First-principles data

At the DFT-PBEsol level, a neutral O vacancy in Pr2PdTiO7 (Imma) (remark: 4f moments left out) shows a change in total supercell magnetisation on introducing a vacancy of 0.00 μ_B. According to r²SCAN+rVV10, KBiSe2(100) (Fd-3m) has a surface energy σ of 0.30 J/m2. At the DFT (r2SCAN) level, the (103) surface of AgInGeS4 (I-4) shows a surface energy σ of 0.47 J/m2. At the DFT (r2SCAN) level, LiSrYbAlSbSe2 (R-3m) shows a net magnetic moment μ of 0.00 μ_B/atom. According to r²SCAN+U+rVV10, CuTaO3 (P2_1/c) (NSP calculation) has a formation energy of -2.36 eV/atom. At the hybrid DFT (HSE06) level, As2O5 (Pnma) shows a mean atomic volume of 11.5 A^3/atom. As measured, As2O5 (P212121) has a volume of 12.07 Å³/atom (diffraction). At the r²SCAN+rVV10 level, Pb13Bi10Te15 (Cm) shows a largest atomic magnetic moment of 0.28 μ_B, a magnetisation μ_0M of 0.02 T, a magnitude of the spin polarization at the Fermi level of 27 % and an energy of the lowest non-ferromagnetic order relative to the ferromagnetic state of 21 meV per magnetic atom. At the DFT (r2SCAN) level, CuTaN2(110) (Pna2_1) shows an E_vac − E_VBM of 5.32 eV. At the DFT (r2SCAN) level, the (010) surface of Na3Y7Ge2S8 (P1) shows a surface energy σ of 0.69 J/m2. According to r²SCAN+rVV10, against HSE06's band edges, Be replacing Al (Be_Al) in AlSBr (Pmmn) has an acceptor ionization energy ΔE_A from the valence band edge of 1.01 eV and an ionization energy of the deepest defect level, measured from the nearer band edge of 1.01 eV. According to DFT (r2SCAN), Co2Pt3 (I4/mmm) has an incompressibility of 237 GPa. According to DFT (r2SCAN), Ti2Ge2N (P6_3/mmc) has a density of 6.08 g/cm³, a decomposition energy (negative if stable) of 115 meV/atom, an E_coh per atom of 5.32 eV/atom and a Fermi-level density of states of 0.56 per eV per atom.